{"formula": "Ag3Zr2", "sg": "#129", "case": "-1% (100) biaxial strain", "xc": "PET-MAD-S 1.6 (machine-learned potential)", "average volume per atom [Å^3/atom]": 19.3}
{"formula": "CuMoZrHf", "sg": "#216", "xc": "optB88-vdW", "calculated bandgap [eV]": 0.00}
{"formula": "Ag4TiTe4", "sg": "I-42m", "case": "-3% biaxial strain in the (110) plane", "xc": "DFT (PBEsol)", "calculated bandgap [eV]": 0.86}
{"formula": "InAu3", "sg": "#59", "case": "[001] axis strained uniaxially by -3%", "xc": "TM", "average volume per atom [Å^3/atom]": 17.9, "experimental value": "unstrained InAu3 (Pmmn): volume = 17.98 Å³/atom (diffraction)"}
{"formula": "ZnInYLa", "sg": "#216", "xc": "MACE-MPA-0 (machine-learned potential)", "lowest zone-center optical phonon frequency (negative if imaginary) [cm⁻¹]": 79.84}
{"formula": "L12 HfPt3", "sg": "Pm-3m", "xc": "hybrid DFT (HSE06)", "highest Gamma-point phonon wavenumber of the calculated cell [cm⁻¹]": 191.3}
{"formula": "Rh6Lu2YCa3", "sg": "#65", "xc": "PET-OMAD-S (machine-learned potential)", "B0 [GPa]": 88}
{"formula": "Au3V", "sg": "#139", "xc": "DFT (r2SCAN)", "remark": "not the ground state", "heat of formation [eV atom⁻¹]": -0.06}
{"formula": "Pd3Co", "sg": "#123", "case": "-1% (001) biaxial strain", "xc": "MEAM (force field)", "remark": "without LO-TO splitting", "highest optical phonon frequency at Γ [cm⁻¹]": 290}
{"formula": "Zr8Co2NiPt", "sg": "P422", "xc": "HSE03", "electronic DOS in a window of about ±0.4 eV centered on the Fermi energy [states/eV per atom]": 0.956}
{"formula": "Nb3V2N5", "sg": "#187", "case": "in the unit cell of Ta2Nb3N5", "xc": "hybrid DFT (HSE06)", "calculated bandgap [eV]": 0.00}
{"formula": "Cu2SiS3", "sg": "#44", "xc": "PBEsol+D3", "ΘD (elastic) [K]": 389.1}
{"formula": "AgYSSe", "sg": "#4", "xc": "DFT (PBEsol)", "average volume per atom [Å^3/atom]": 22.2}
{"formula": "Pt3STeSe4", "sg": "#1", "xc": "rVV10", "average volume per atom [Å^3/atom]": 22.1}
{"formula": "Ag2HfBr6", "sg": "P-31m", "xc": "r2SCAN+rVV10", "remark": "doubtful", "average electron effective mass [mₑ]": 0.92}
{"formula": "V3Ti2CN4", "sg": "#187", "case": "in the unit cell of Ti2Nb3CN4", "xc": "rev-vdW-DF2", "calculated bandgap [eV]": 0.00}